| Formula | Space group | Case | experimental value | Method | Remark | Result |
|---|---|---|---|---|---|---|
| ZrAs2O6F2 | P-3m1 | +2.4% uniaxial strain along [0001] | - | rev-vdW-DF2 | - | theoretical lowest direct band-gap energy E_dir 3.541 eV |
| C18H16N2O4 | P-1 | - | - | LDA | - | theoretical lowest direct band-gap energy E_dir 2.550 eV |
| beta-CuCNS | P63mc | [0001]–[11-20] shear strain: +1.12% | CuCNS (rhombohedral beta-CuCNS, R3m): smallest direct gap = 3.84 eV (film, UV-vis absorption) | r²SCAN | - | theoretical lowest direct band-gap energy E_dir 2.704 eV |
| Ca2TeF2 | P-3m1 | (11-20) in-plane biaxial strain of -1% | - | HSE06 | - | out-of-plane strain normal to (11-20) 1.047 % |
| Zr2O | P-3m1 | - | - | HSE06 | - | cell volume per atom 15.9 A^3/atom |
| AlLiRb2H6 | Fm-3m | - | - | DSH | - | theoretical lowest direct band-gap energy E_dir 4.920 eV; median ħω of optical transitions 9.005 eV |
| ordered Cd0.125Zn0.875S0.625Se0.375 | P3m1 | - | - | SevenNet-0 (machine-learned potential) | - | elastic constant C44 21.31 GPa; Poisson's ratio νH in the Hill approximation 0.327; speed of sound (longitudinal, polycrystalline) 4.598 km s⁻¹; transverse elastic wave velocity in the polycrystal 2.330 km s⁻¹; θD from the mean sound velocity 276.7 K |
| BeMgGe2P4 | I-4 | lattice fixed to that of MgBeSi2P4 | - | r²SCAN | - | G_VRH 48.32 GPa; Young's modulus E in the Hill approximation 124.6 GPa; elastic constant C11 142.6 GPa; elastic constant C12 71.86 GPa; elastic constant C13 78.64 GPa |
| BaKP | F-43m | - | - | PET-MAD-S 1.6 (machine-learned potential) | - | E_f -0.89 eV/atom |
| GeH3Cl (monochlorogermane) | Cmc21 | - | - | rev-vdW-DF2 | - | electron effective mass 0.54 mₑ |
| ZnMg2S2Te | P3m1 | - | - | SevenNet-0 (machine-learned potential) | - | E_f -0.91 eV/atom |
| SnNiPd6 | P4/mmm | - | - | PET-OMat-S (machine-learned potential) | without LO-TO splitting | highest optical phonon frequency at Γ 206 cm⁻¹ |